{"formula": "ilmenite-type NaNbO3", "sg": "R-3", "xc": "HSEsol", "calculated bandgap [eV]": 5.6, "lab value": "NaNbO3 (Pbcm): band gap 3.48 eV"}
{"formula": "ZnSnBr6", "sg": "R3", "case": "atomically thin sheet, 1 monolayer", "xc": "HSE06@PBE", "calculated bandgap [eV]": 3.1}
{"formula": "ZrTaSnS6", "case": "atomically thin sheet", "xc": "LDA", "calculated bandgap [eV]": 0.0}
{"formula": "Ni3Si", "sg": "Pm-3m", "case": "(111) surface, 6.1 Å film", "xc": "LDA", "calculated bandgap [eV]": 0.0, "lab value": "bulk Ni3Si (Pm-3m): band gap 0 eV (metallic, no gap)"}
{"formula": "Bi2Te3", "sg": "R-3m", "xc": "r2SCAN+D4", "calculated bandgap [eV]": 0.5, "lab value": "band gap 0.15 eV (rhombohedral tetradymite, spectroscopy)"}
{"formula": "layered LiMoO2", "sg": "R-3m", "case": "(11-20) surface, 6.9 Å film", "xc": "PBE", "calculated bandgap [eV]": 0.0}
{"formula": "LuF3", "sg": "P-3m1", "xc": "HSE06@PBE", "calculated bandgap [eV]": 9.9}
{"formula": "Ga2BAs3(11-20) slab", "sg": "P3m1", "case": "slab thickness = 5.8 Å", "xc": "PBE", "remark": "doubtful: the gap is so narrow that the bands may be crossed or inverted", "calculated bandgap [eV]": 0.1}
{"formula": "AlCu", "case": "(110) film, about 8 Å thick, with Ni for the outermost Al", "xc": "PBE", "calculated bandgap [eV]": 0.0}
{"formula": "HfS3", "sg": "P2_1/m", "case": "atomically thin sheet, 1 monolayer", "xc": "PBEsol", "calculated bandgap [eV]": 1.0, "lab value": "bulk HfS3 (monoclinic P2_1/m, P21/m): band gap 2.45 eV (single crystal, UV-VIS absorption)"}
{"formula": "BaPSe3", "sg": "P21/c", "case": "(010) surface, 8.1 Å film", "xc": "HSE06", "remark": "doubtful: the step to a band edge, which was taken from another method's bands, may not hold here", "calculated bandgap [eV]": 0.3}
{"formula": "SbBr3", "sg": "C2/m", "xc": "PBEsol0", "calculated bandgap [eV]": 3.5}
{"formula": "ordered W0.25Mo0.75C(100) slab", "sg": "Imm2", "case": "slab thickness = 5.8 Å", "xc": "r2SCAN", "calculated bandgap [eV]": 0.0}
{"formula": "Zn2In2S5", "sg": "P6_3mc", "case": "atomically thin sheet, 1 monolayer", "xc": "LDA", "calculated bandgap [eV]": 0.0, "lab value": "bulk Zn2In2S5 (hexagonal, P63mc): optical gap 2.5 eV (300 K, from fundamental absorption edge)"}
{"formula": "Si2GeN4(010) slab", "sg": "P2_1/m", "case": "slab thickness = 5.9 Å", "xc": "PBEsol", "calculated bandgap [eV]": 1.7}
{"formula": "HfTi2N3", "sg": "I4/mmm", "case": "(110) surface, 6.5 Å film", "xc": "PBE", "calculated bandgap [eV]": 0.0}
{"formula": "B2 FeRh(110) slab", "sg": "Pm-3m", "case": "slab thickness = 12.6 Å", "xc": "PBE", "calculated bandgap [eV]": 0.0}
{"formula": "orthorhombic MgSiN2", "xc": "PBEsol", "calculated bandgap [eV]": 4.1, "lab value": "band gap 5.6 eV (X-ray emission and absorption)"}
{"formula": "ZnSiSb2(11-20) slab", "sg": "R3m", "case": "slab thickness = 6.4 Å", "xc": "PBE", "calculated bandgap [eV]": 0.0}
{"formula": "ordered GeSe0.5Te0.5", "sg": "P2_1/m", "xc": "rev-vdW-DF2", "calculated bandgap [eV]": 0.3}
{"formula": "L10 PdPt", "sg": "P4/mmm", "case": "(101) surface, 6.8 Å film", "xc": "PBE", "calculated bandgap [eV]": 0.0}
{"formula": "TaMoSe4", "sg": "Cm", "xc": "LDA", "calculated bandgap [eV]": 0.0}
{"formula": "SnGeS2Se2", "sg": "C2/m", "xc": "HSE06@PBE", "calculated bandgap [eV]": 0.8}
{"formula": "Ca2SnO4", "sg": "Pbam", "xc": "HSE06@PBE", "calculated bandgap [eV]": 4.2, "lab value": "band gap 5.05 eV"}